Simulation summary

| Compound | Space group | Theory | Remark | Formation energy [eV/atom] | expt. |
|---|---|---|---|---|---|
| Sr$_{3}$TiSnO$_{7}$ | I4mm | r²SCAN+rVV10 | - | -3.05 | - |
| Mo4V | I4/m | PET-OMat-S (machine-learned potential) | - | -0.08 | - |
| CAsF5N2OSe2 | P21/c | N12 | doubtful: it includes the strain energy of another functional's geometry | -1.06 | - |
| MgSiN$_{2}$ (magnesium silicon nitride) | P$\bar{6}$m2 | PET-MAD-S 1.6 (machine-learned potential) | doubtful: it includes the strain energy of another functional's geometry | 0.37 | - |
| Cu$_{2}$FeAlO$_{4}$ | P$\bar{3}$1m | r2SCAN meta-GGA | - | -1.78 | - |
| Hf$_{2}$Zn$_{3}$Al$_{3}$ | Pmmm | PET-MAD-S 1.6 (machine-learned potential) | - | -0.39 | Hf2Zn3Al3 (alloy, Pm-3m): formation enthalpy -360.8 kJ/mol (300 K, direct drop calorimetry) |
| Y$_{3}$MnO | P4/mbm | LAK | doubtful: it includes the strain energy of another functional's geometry | -1.27 | - |
| C6ClI2N3O6 | C2 | DFT-LDA | doubtful: it includes the strain energy of another functional's geometry | -0.18 | - |
| LiNdSe$_{2}$ | R$\bar{3}$m | DFT (PBEsol) | - | -1.63 | - |
| CdHfN$_{2}$ | I4$_{1}$/amd | HSE06 hybrid DFT | doubtful: it includes the strain energy of another functional's geometry | -0.83 | - |
| GeMg3O4 | R-3m | DFT (PBEsol) | - | -2.22 | - |
| ZrCuGe | I4/mmm | WC | doubtful: it includes the strain energy of another functional's geometry | -0.66 | - |
| Ge$_{3}$Si$_{7}$ | Cm | r2SCAN meta-GGA | - | 0.01 | - |
| Zr$_{3}$MoSe$_{6}$ | R$\bar{3}$ | DFT (PBEsol) | - | -1.15 | - |
| ZnCd$_{4}$Se$_{5}$ | I$\bar{4}$ | PET-OMAD-S (machine-learned potential) | - | -0.58 | - |
| GaIn$_{4}$As$_{2}$Sb$_{3}$ | I$\bar{4}$m2 | MACE-MPA-0 (machine-learned potential) | - | -0.16 | - |
| SnGeC4 | P3m1 | PET-OMAD-S (machine-learned potential) | - | 1.12 | - |
| Hg$_{5}$Zn$_{2}$Te$_{7}$ | R$\bar{3}$m | WC | doubtful: it includes the strain energy of another functional's geometry | -0.13 | - |
| SrCuBr4 | I4/mcm | SevenNet-0 (machine-learned potential) | - | -1.29 | - |
| KLi$_{2}$IrH$_{6}$ | P$\bar{3}$m1 | DFT-LDA | - | -0.60 | - |
| BaAuAgGe$_{2}$ | I$\bar{4}$m2 | DFT (PBEsol) | - | -0.46 | - |
| Ta$_{4}$InC$_{2}$As | P$\bar{6}$m2 | PET-OMat-S (machine-learned potential) | - | -0.51 | - |
| Pd$_{8}$Al | I4/mmm | r2SCAN meta-GGA | doubtful: it includes the strain energy of another functional's geometry | -0.31 | - |
| RbKNaCuF$_{6}$ | F$\bar{4}$3m | SevenNet-0 (machine-learned potential) | - | -2.29 | - |
| NbSnS$_{2}$Se$_{2}$ | P$\bar{3}$m1 | rev-vdW-DF2 | - | -0.66 | - |
| CuCAsS | R3m | MS2 | - | 0.84 | - |
| Li2HgSiSe4 | I-42m | HSE06 hybrid DFT | - | -0.84 | - |
| Nb$_{6}$CoPt | Pm$\bar{3}$ | HSE06 hybrid DFT | doubtful: it includes the strain energy of another functional's geometry | -0.30 | - |
| Ru$_{3}$CoNiAl$_{5}$ | P4mm | r2SCAN meta-GGA | - | -0.69 | - |
| Nb$_{6}$C$_{5}$As | P$\bar{3}$1m | DFT (PBEsol) | - | -0.37 | - |
| PbBPO5 | P3221 | DFT (PBEsol) | - | -2.14 | - |
| KGeP | R3m | PET-OMat-S (machine-learned potential) | - | -0.30 | - |